DFT results

| Formula | Symmetry | System | Method | Remark | Atomic volume [Å^3/atom] | experiment |
|---|---|---|---|---|---|---|
| CoTa2 | I4/mcm, no. 140 | - | vdW-DF3-opt2 | - | 15.2 | volume = 15.49 Å³/atom (diffraction) |
| ordered PbGe0.5Sn0.5 | P3m1, no. 156 | -0.8% biaxial strain in the (0001) plane | HSE03 | - | 34.9 | - |
| Cu2SiTe3 | Cm, no. 8 | - | r2SCAN | - | 26.0 | - |
| VHfWO6 | P312, no. 149 | - | PET-OMat-S (machine-learned potential) | not the ground state | 11.6 | - |
| MoPt2-type Pt2V | - | +2% biaxial strain in the (001) plane | r2SCAN | - | 14.7 | unstrained Pt2V (Immm): volume = 14.39 Å³/atom (diffraction) |
| LaNa2KI6 | R3, no. 146 | - | r²SCAN+D3(BJ) | - | 42.2 | - |
| LaLi3As2 | P-3m1, no. 164 | - | r2SCAN | - | 19.3 | - |
| Ni2Co | I4/mmm, no. 139 | +0.5% biaxial strain in the (001) plane | mBEEF | - | 10.5 | - |
| low cristobalite (SiO2) | - | - | PET-OMat-S (machine-learned potential) | - | 15.3 | volume = 14.36 Å³/atom (301 K, diffraction) |
| GaY3 | P4/mmm, no. 123 | - | r2SCAN | - | 28.4 | - |
| paramontroseite VO2 | - | +2.4% biaxial strain in the (010) plane | SevenNet-0 (machine-learned potential) | - | 11.6 | unstrained VO2 (Pnma): volume = 11.21 Å³/atom (diffraction) |
| ordered ZnS0.5Te0.5 | R3m, no. 160 | +2% biaxial strain in the (10-10) plane | PET-OMAD-S+D3(BJ) (machine-learned potential) | - | 23.2 | - |
| BSe | R-3m, no. 166 | +1% biaxial strain in the (0001) plane | LDA | - | 15.9 | - |
| Mg2NH | R-3m | - | SCAN | - | 12.8 | - |
| GeP2 | Pa-3, no. 205 | - | PBEsol | - | 17.4 | - |
| Al3SbTe2 | C2/m, no. 12 | - | PBEsol | - | 23.7 | - |
| CS2 | Pa-3, no. 205 | - | vdW-DF2 | - | 28.2 | - |
| NiPt2Co | P4/mmm | - | EAM (force field) | - | 12.8 | - |
| CdZn4SeTe4 | R3m | -2.4% biaxial strain in the (10-10) plane | PET-MAD-S 1.6 (machine-learned potential) | - | 27.8 | - |
| Cu2GeTe3 | Cm, no. 8 | - | r2SCAN | - | 26.8 | - |
| MgLa4Ga | P4/mmm | - | PBEsol | - | 29.4 | - |
| MoHfTaP3 | R3, no. 146 | - | r²SCAN+SOC | - | 16.0 | - |
| GaKSiSeS3 | P1, no. 1 | - | HSEsol | - | 26.4 | - |
| VNIBr3 | P-1, no. 2 | - | PET-MAD-S 1.6+D3(BJ) (machine-learned potential) | - | 28.3 | - |
| ordered BiSBr0.5I0.5 | Pmm2, no. 25 | - | rev-vdW-DF2 | - | 33.9 | - |
| In6CdZn2Y3 | C2/m, no. 12 | - | SOGGA11 | - | 24.5 | - |
| ordered Ba0.5Ca0.5SeO3 | R-3, no. 148 | - | HSE06 | - | 16.9 | - |
| GaPbTlF6 | P3, no. 143 | - | PBEsol | - | 16.4 | - |
| Pt2Mo | Fd-3m, no. 227 | - | WC | - | 15.9 | Pt2Mo (Immm): volume = 14.77 Å³/atom (diffraction) |
| AlMoB4 | Immm, no. 71 | - | HSE06 | - | 8.5 | - |
| CuAgCa2P2 | P-6m2, no. 187 | - | LDA | - | 18.6 | - |
| Al2PAs | R-3m | +1.6% biaxial strain in the (0001) plane | GFN1-xTB (tight binding) | - | 17.1 | - |